Sr2Ac6O11 in R-3m, no. 166
functional: PET-MAD, harmonic (on a structure that the potential relaxed and DFT didn't)
lowest optical phonon at Γ (negative if imaginary) by a learned potential: 28 cm⁻¹
highest phonon at Γ without the LO shift by a learned potential: 425 cm⁻¹
lowest phonon among the waves that double the cell (negative if imaginary) by a learned potential: 14 cm⁻¹
most imaginary phonon (negative, or 0 if there is none) by a learned potential: 0 cm⁻¹
top of the phonon spectrum by a learned potential: 509 cm⁻¹
mean phonon frequency by a learned potential: 228 cm⁻¹

YAlO3 in R-3c, no. 167
functional: PET-MAD, harmonic (on a structure that the potential relaxed and DFT didn't)
lowest optical phonon at Γ (negative if imaginary) by a learned potential: 49 cm⁻¹
highest phonon at Γ without the LO shift by a learned potential: 775 cm⁻¹
lowest phonon among the waves that double the cell (negative if imaginary) by a learned potential: 46 cm⁻¹
most imaginary phonon (negative, or 0 if there is none) by a learned potential: 0 cm⁻¹
top of the phonon spectrum by a learned potential: 822 cm⁻¹
mean phonon frequency by a learned potential: 396 cm⁻¹

scheelite-type BaMoO4
functional: PET-OMat, harmonic (on a structure that the potential relaxed and DFT didn't)
lowest optical phonon at Γ (negative if imaginary) by a learned potential: 75 cm⁻¹
highest phonon at Γ without the LO shift by a learned potential: 823 cm⁻¹
lowest phonon among the waves that double the cell (negative if imaginary) by a learned potential: 47 cm⁻¹
most imaginary phonon (negative, or 0 if there is none) by a learned potential: 0 cm⁻¹
top of the phonon spectrum by a learned potential: 842 cm⁻¹
mean phonon frequency by a learned potential: 317 cm⁻¹
expt.: highest zone-centre phonon 892 cm⁻¹ (spontaneous Raman)

Y13Rh4Sb9Te4 in R3, no. 146
functional: a learned potential, harmonic, on a structure that the potential relaxed and DFT didn't
lowest optical phonon at Γ (negative if imaginary) by a learned potential: 60 cm⁻¹
highest phonon at Γ without the LO shift by a learned potential: 211 cm⁻¹
lowest phonon among the waves that double the cell (negative if imaginary) by a learned potential: 36 cm⁻¹
most imaginary phonon (negative, or 0 if there is none) by a learned potential: 0 cm⁻¹
top of the phonon spectrum by a learned potential: 213 cm⁻¹
mean phonon frequency by a learned potential: 129 cm⁻¹